DFT results

monoclinic Ge1 O6 Si2 (space group C2) by r²SCANh → computed E_gap 6.0 eV
monoclinic Co1 Fe2 Mn1 Ni2 (001) surface (space group P2/m), t_film = 12.2 Å by DFT (PBE) → computed E_gap 0.0 eV
rhombohedral IGZO (InGaZnO₄) (space group R3m), (11-20) surface plane, t_film = 8.4 Å by HSE06+D3(BJ)-ATM → computed E_gap 2.9 eV [expt.: bulk InGaZnO4 (R-3m): band gap = 3.27 eV (powder, optical gap)]
orthorhombic Co1 Ge1 Ni1 Si1 (010) surface (space group Pmc2₁), t_film = 5.7 Å by DFT (PBE) → computed E_gap 0.0 eV
trigonal Au1 Cu1 Sn2 (10-10) surface (space group P-3m1), t_film = 7.5 Å by DFT (PBEsol) → computed E_gap 0.0 eV
AlIn3P4 (space group P-43m) by MS2 → computed E_gap 1.5 eV [expt.: AlIn3P4 (alloy, P63mc): band gap = 2.05 eV (nanostructure, 300 K, cathodoluminescence)]
trigonal C2 F1 Sc3 (11-20) surface (space group P-3m1), t_film = 5.0 Å by hybrid DFT (HSE06) → computed E_gap 0.9 eV
antimony (Sb), (0001) film, ~7 Å thick, outermost Sb replaced by Sn by hybrid DFT (HSE06) → computed E_gap 0.0 eV
monoclinic Ca1 P4 Sr1 Zn4 (space group C2/m) by HSE06@PBE → computed E_gap 1.6 eV
rock-salt cesium fluoride by PBE0 → computed E_gap 7.9 eV [expt.: band gap = 9.8 eV (single crystal, direct)]
Co2HfSi2 (space group I4/mmm), (100) surface, 9.3 Å film by optB86b-vdW → computed E_gap 0.0 eV
rhombohedral Cd1 Hg1 S1 Se1 (space group R3m) by hybrid DFT (HSE06) → computed E_gap 0.7 eV
orthorhombic hafnia (HfO₂) (space group Pca2₁), (100) surface plane, t_film = 7.8 Å by HSEsol (remark: doubtful: the cells may differ in a second way, such as a distortion that only some of them made, so their differences needn't come from the stated change) → computed E_gap 5.6 eV [expt.: bulk HfO2 (monoclinic, P21/c): band gap = 6.0 eV (approximate)]
orthorhombic Ba2 Ge3 Si1 (space group Imm2) by optB88-vdW → computed E_gap 0.0 eV
rhombohedral tungsten disulfide, sheet, layer count 4 by optB88-vdW → computed E_gap 1.1 eV [expt.: WS2 (R3m): band gap = 2.38 eV (nanostructure, 1 layer, 295 K, scanning tunnelling spectroscopy)]
B2AsSb (space group P3m1), (11-20) surface, 7.1 Å film by DFT (PBEsol) → computed E_gap 0.7 eV
hexagonal close-packed zirconium (11-20) surface, t_film = 9.6 Å by DFT (LDA) → computed E_gap 0.0 eV [expt.: bulk Zr (hexagonal, P63/mmc): band gap = 0 eV (a metal, no gap)]
6H-zinc sulphide (10-10) surface, t_film = 11.1 Å by HSE06@PBE → computed E_gap 2.0 eV [expt.: bulk ZnS (6H, P63mc): band gap = 3.84 eV]
monoclinic niobium(V) oxide (Nb₂O₅) (space group P2/m) by PBE0@PBE → computed E_gap 4.1 eV [expt.: band gap = 3.1 eV (monoclinic, powder, diffuse reflectance spectroscopy)]
trigonal C1 Ge2 Si1 (11-20) surface (space group P3m1), t_film = 8.7 Å by DFT (r2SCAN) → computed E_gap 0.1 eV
monoclinic Ni1 Pt1 V1 (001) surface (space group C2/c), t_film = 4.3 Å by AM05 → computed E_gap 0.0 eV
Cd1 Cl4 Mg1, sheet by HSE06@PBE → computed E_gap 5.5 eV
Al4As3P (space group P-43m) by HSE06@PBE → computed E_gap 2.0 eV
monoclinic S6 Ta2 W1 (space group Cm) by vdW-DF-cx → computed E_gap 0.0 eV